Simulation summary

formula	space group	case	method	remark	result	experiment
ScB4N5	I-4	-	GGA-PBEsol	-	reciprocal of the direction-averaged inverse hole effective mass 1.583 mₑ; G_VRH 145.9 GPa; polycrystalline Young's modulus (Hill) 376.7 GPa; elastic tensor component C11 452.8 GPa; elastic tensor component C12 215.2 GPa	-
Co4Pt3Ge4	P3m1, No. 156	-	PET-OMat-S (machine-learned potential)	-	compression modulus 151 GPa	-
tetragonal strontium stannate	-	-	HSE	-	calculated band gap Eg 3.50 eV	SrSnO3 (Pnma): band gap 4.16 eV
hexagonal tungsten carbide	-	-	GGA-PBEsol	-	heat of formation -0.24 eV/atom	formation enthalpy -41 kJ/mol (simple hexagonal metal sublattice, 298 K)
C26H10N4	P-1, No. 2	under an applied pressure of 6 GPa	HSE06+D3(BJ)	-	calculated smallest direct gap 0.821 eV	-
tantalum pentoxide (Ta2O5)	C2/m, No. 12	sheared by +3% between the [001] and [010] axes	r²SCAN	doubtful: it relaxed to a cell whose proportions differ from the given one's by over 8%	onset energy of strong light absorption (abs. coeff. 10/μm) 4.252 eV; reflectivity R(λ = 589 nm) 11.28 %; RI at 589 nm 2.011; extinction coefficient at 589 nm 0.000; RI at 193 nm 2.281; extinction coefficient at 193 nm 1.110	unstrained Ta2O5 (phase not stated): refractive index 2.27 (at 488 nm)
silver thiophosphate (Ag3PS4)	P-43m, No. 215	-	GGA-PBEsol	-	calculated band gap Eg 0.00 eV	Ag3PS4 (Pmn21): band gap 2.43 eV (powder, diffuse reflectance)
β-silver aluminate	-	+1.5% [010] uniaxial strain, lateral dimensions fixed	HSE	-	onset energy of strong light absorption (abs. coeff. 10/μm) 4.944 eV; reflectivity R(λ = 589 nm) 9.346 %; RI at 589 nm 1.881; extinction coefficient at 589 nm 0.000; RI at 193 nm 2.085; extinction coefficient at 193 nm 0.514	-